## Fe5Pt3 (space group Cmmm, #65), at the lattice parameters of Fe5Co3
PBE results
nearest-neighbor distance averaged over all atoms: 2.428 Å
average Pt-site bond length (8 nearest neighbors): 2.479 Å

## Ba2SnZrO6 (space group P4/mmm, #123)
PBEsol+U results
lowest zone-center optical phonon frequency (negative if imaginary): 83.47 1/cm

## Ba2ZrMoO6 (space group Fm-3m, #225), -3.6% uniaxial strain parallel to [111]
PBEsol results
remark: doubtful
largest on-site spin moment: 0.389 Bohr magnetons

## Cd8S7Se (space group P2/m, #10)
mBJ results
computed minimum direct band gap: 1.335 eV

## perovskite CsCdF3
PBE results
mass per unit volume: 5.315 g/cc
nearest-neighbor distance averaged over all atoms: 2.466 Å
a: 4.554 Å
average Cd-site bond length (6 nearest neighbors): 2.277 Å
experimental value: density = 5.639 g/cm³ (perovskite (cubic), 298 K, X-ray), a = 4.465 Å (295 K, X-ray diffraction)

## MgTa2O6 (space group P-421m, #113)
LDA results
remark: doubtful: it includes the strain energy of another functional's geometry
relative energy E_rel (reference: P42/mnm ordering): 24.98 meV atom⁻¹

## Ge3SiC2 (space group P3m1, #156)
r2SCAN+SOC results
DOS within ~0.2 eV of E_F: 0.265 states/eV per atom

## ScGa2Y3N6 (space group Cm)
PET-MAD-S 1.6 (machine-learned potential) results
remark: without LO-TO splitting
highest-frequency Γ mode without LO–TO splitting: 726 1/cm

## Ca6SnGeO2 (space group P4/mmm, #123), (001) biaxial strain, ε = +1.2%
PBE+D3(BJ) results
computed energy band gap: 0.0 eV

## Ta3Ge2Si4 (space group C2, #5), +2% axial strain along [100] at fixed cross-section
PBE results
nearest-neighbor distance averaged over all atoms: 2.607 Å
smallest first-neighbour distance of tantalum: 2.629 Å
maximum first-shell bond length around tantalum: 3.308 Å

## ZrNbSi4 (space group C2/m, #12)
PBEsol results
computed energy band gap: 0.0 eV

## Ga4Sb2AsP (space group P-42m)
PET-MAD-S 1.6 (machine-learned potential) results
elastic stiffness c44: 46.81 GPa
Voigt-Reuss-Hill Poisson ratio ν_VRH: 0.241
Vickers hardness (empirical model): 5.496 GPa
polycrystalline P-wave velocity: 4.528 km s⁻¹
v_t (polycrystal): 2.644 km s⁻¹
Θ_D (elastic): 298.4 K

## CoAg (space group P-6m2, #187), (11-20) biaxial strain, ε = -2%
PBEsol results
remark: doubtful
strain energy per atom: 8.554 meV atom⁻¹

## Co2NiSi6 (space group P-3m1, #164), (0001) biaxial strain, ε = -1%
GFN1-xTB (tight binding) results
volume: 14 A^3/atom

## Hf3Si3N8 (space group Pm, #6)
PBEsol results
remark: doubtful
E_f: -1.2 eV/atom

## cubic perovskite KMgF3 (space group Pm-3m, #221), (001) biaxial strain, ε = +2.4%
PBE results
lowest zone-center optical phonon frequency (negative if imaginary): 129.0 1/cm
mean clamped-ion dielectric constant: 2.036
long-wavelength index of refraction (isotropic average): 1.427
double refraction (n_e − n_o): -0.004
experimental value: unstrained KMgF3 (Pm-3m): refractive index = 1.392 (at 589 nm); unstrained KMgF3 (cubic perovskite, Pm-3m): electronic permittivity = 2.04

## YInO3 (space group R32, #155)
SevenNet-l3i5+D3(BJ) (machine-learned potential) results
volume: 14 A^3/atom
experimental value: YInO3 (P63cm): volume = 13.86 Å³/atom (diffraction)

## Zr3Ti4N7 (space group C2/m), +0.8% uniaxial strain along [001]
PBEsol results
a: 10.23 Å
unit-cell parameter b: 3.084 Å
lattice constant c: 9.359 Å
mass per unit volume: 6.369 g/cc
nearest-neighbor distance averaged over all atoms: 2.140 Å
smallest first-neighbour distance of nitrogen: 2.109 Å

## Cs2Ge2Cl3I3 (space group P-4m2)
PBE results
volume: 38 A^3/atom

## Mn5Co4Pd (space group P4/m, #83)
PBEsol results
mass per unit volume: 8.700 g/cc
nearest-neighbor distance averaged over all atoms: 2.437 Å
a: 6.418 Å
lattice constant c: 2.859 Å
average distance from the Mn site to its first coordination shell: 2.632 Å

## MoReS4 (space group R3m), at 3 GPa
revTPSS results
DOS within ~0.2 eV of E_F: 0.667 states/eV per atom

## HfGeO4 (space group P-4m2, #115)
GW (G₀W₀@PBE) results
computed minimum direct band gap: 2.375 eV

## CoPd (space group Pmmn), +1.5% biaxial strain in the (010) plane
PBEsol results
DOS within ~0.2 eV of E_F: 1.111 states/eV per atom
spin polarization around the Fermi energy: -76.06 %
largest on-site spin moment: 1.854 Bohr magnetons
strain energy per atom: 2.060 meV atom⁻¹
mean biaxial stress (tension positive): 1.786 GPa
experimental value: unstrained CoPd (phase not stated): ordered moment = 2 μB (for Co, neutron diffraction)

## Pt4CuAl10 (space group I4/mmm), -2.4% uniaxial strain along [110]
SevenNet-l3i5 (machine-learned potential) results
strain energy per atom: 1.060 meV atom⁻¹
applied uniaxial stress (σ > 0 for tension): -0.846 GPa